Calculated properties

Compound & Space group & System & Method & Remark & Average volume per atom [A^3/atom] & experiment \\
\hline
Zn2Sn3O8 & P63mc & -2% biaxial strain in the (0001) plane & PBEsol & - & 12.0 & - \\
Zn3SSeTe & Cm, #8 & -2.4% [010] uniaxial strain & revPBE+D3(BJ) & - & 23.3 & - \\
trigonal selenium & - & biaxial ε$_∥$ = -2.4%, (10-10) plane & PET-OMat-S+D3(BJ) (machine-learned potential) & - & 24.9 & unstrained Se (P3121): volume 27.26 Å³/atom (diffraction) \\
γ-HMnO2 & P21/c & - & PBEsol & not the ground state & 8.2 & volume 8.45 Å³/atom (diffraction) \\
ZrMoS$_4$ & No. 187 & - & PBE+D3(BJ) & - & 19.3 & - \\
SnSiGeO$_6$ & No. 3 & - & MACE-MPA-0 (machine-learned potential) & - & 17.6 & - \\
Si$_7$C$_3$ & No. 44 & at a pressure of 8 GPa & GFN1-xTB (tight binding) & - & 14.7 & - \\
MgFe$_2$F$_8$ & No. 97 & - & PBE+U & - & 11.7 & - \\
BaSrHgAs$_2$ & No. 156 & - & PET-MAD-S 1.6 (machine-learned potential) & - & 30.8 & - \\
TlTaS$_3$ & No. 62 & uniaxial [100] strain of +1.5% & r2SCAN & - & 23.9 & unstrained TlTaS3 (Pnma): volume 22.97 Å³/atom (diffraction) \\
chromium nitride & No. 139 & biaxial ε$_∥$ = -1.2%, (100) plane & MACE-MPA-0 (machine-learned potential) & - & 8.6 & unstrained CrN (Fm-3m): volume 8.92 Å³/atom (diffraction) \\
lanthanum aluminate & No. 74 & uniaxial [001] strain of -1% & MACE-MPA-0+D3(BJ) (machine-learned potential) & - & 10.9 & unstrained LaAlO3 (Pm-3m): volume 11.11 Å³/atom (diffraction) \\
ordered In$_{0.5}$Al$_{0.5}$P$_{0.5}$As$_{0.5}$ & No. 160 & - & LDA & - & 23.4 & - \\
strontium titanate & No. 38 & - & PBE & - & 12.3 & SrTiO3 (Pm-3m): volume 11.85 Å³/atom (diffraction) \\
VTaSe$_4$ & No. 187 & - & PBE+D3(BJ) & - & 19.9 & - \\
Ba2TiVO6 & P4/mmm & - & PET-OMat-S (machine-learned potential) & - & 13.0 & - \\
BiInSb$_2$Te$_6$ & No. 160 & - & LDA & - & 31.3 & - \\
AuCuAl$_4$ & No. 66 & - & PET-OMat-S (machine-learned potential) & - & 16.3 & - \\
ScInAl2N4 & P3m1 & -3% biaxial strain in the (10-10) plane & r2SCAN & - & 12.2 & - \\
HfTaTi$_2$Si$_4$ & No. 47 & at a pressure of 3 GPa & PET-OMat-S (machine-learned potential) & - & 15.4 & - \\
Pb2SnSe3 & P-3m1 & at 4 GPa & r2SCAN & - & 26.9 & - \\
ferric oxide & No. 167 & uniaxial [1-100] strain of +0.5% & rigid-ion Morse (force field) & - & 9.5 & unstrained Fe2O3 (R-3c): volume 10.06 Å³/atom (diffraction) \\
ordered Sn$_{0.5}$Ge$_{0.5}$Te & No. 12 & biaxial ε$_∥$ = -0.75%, (100) plane & r2SCAN & - & 29.4 & - \\
K$_5$CuSe$_3$ & No. 189 & biaxial ε$_∥$ = -0.75%, (0001) plane & PET-OMat-S (machine-learned potential) & - & 35.9 & - \\